Computed values

SrBeI4(001) slab [No. 14] / r²SCAN+rVV10 / ionization potential (IP): 6.92 eV
Nb5Ga2Al15 [No. 65] / r²SCAN / cell volume per atom: 15.8 A^3/atom
Ti13W2O32 [C2] / r²SCAN+rVV10 / bulk modulus K: 165 GPa
LiBa2IrO6 [No. 225] / r²SCAN / formation energy: -2.03 eV per atom
Tl3YF6 [No. 14] / r²SCAN / formation energy: -2.88 eV per atom
arsenic monoxide (AsO) [No. 14] / r²SCAN+rVV10 / net magnetization: 0.00 μB/atom
Bi2Se(0001) slab [No. 164] / r²SCAN+D4 / surface energy per unit area: 0.20 J m⁻²
Na [P42/mnm], (001) surface / r²SCAN / vacuum work function: 2.71 eV [experiment: Na (bcc, Im-3m): work function 2.75 eV]
lanthanum trifluoride (LaF3) [No. 62] / r²SCAN / cell volume per atom: 14.3 A^3/atom [experiment: LaF3 (P-3c1): volume 13.69 Å³/atom (diffraction)]
Ca2Lu3GaSi2O12 [I41/acd] / PBEsol ΔSCF, scaled to measurement / predicted lowest Ce³⁺ 4f → 5d excitation energy: 2.85 eV
CdIn2GeP4(110) slab [No. 31] / the study of adsorption in HSE06 (starting from r²SCAN+rVV10's structures) / HSE06 ΔE_ads(H): 0.40 eV
Ta3Au [P4/nmm], (110) surface, slab: large / r²SCAN / DFT-r2SCAN adsorption energy of atomic hydrogen: -1.18 eV
W2Sb2O11 [R32] / DD-r²SCANH with spin-orbit coupling / DD-r²SCANH E_g(min. direct) − E_g(fundamental): 0.03 eV
Ti8ON3 [No. 12] / r²SCAN / ρ: 4.97 g/cc / energy relative to competing phases: 20 meV per atom / cohesive energy: 6.12 eV per atom / DOS(E_F): 0.86 per eV per atom
BaAg2GeS4 [I-42m], (101) surface / r²SCAN+rVV10 / surface energy per unit area: 0.62 J m⁻²
Y7CdGa16(111) slab [No. 38] / r²SCAN / surface energy per unit area: 1.01 J m⁻²
RbSr3Cu12O16 [No. 12] / HSE / cell volume per atom: 14.2 A^3/atom
Sc4ZrN5 [No. 65] / r²SCAN / formation energy: -2.17 eV per atom
K3O [P63/mcm] / r²SCAN+D3 / bulk modulus K: 5 GPa
tetragonal TiSnO3 / r²SCAN+rVV10 / cell volume per atom: 12.9 A^3/atom
Mn2CoSn(010) slab [No. 44] / r²SCAN / surface energy per unit area: 1.29 J m⁻²
MgSiO3 post-perovskite [Cmcm], neutral O vacancy / r²SCAN / change in total supercell magnetisation on introducing a vacancy: 0.00 μ_B
Ba4Zn2O(001) slab [No. 129] / r²SCAN (remark: on the first side of (001), with the saddle 0.41 eV below the gas) / r2SCAN activation energy for NH3 dissociation from the gas phase: 0.00 eV
thallium cadmium fluoride (TlCdF3) [No. 129] / r²SCAN+rVV10 / net magnetization: 0.00 μB/atom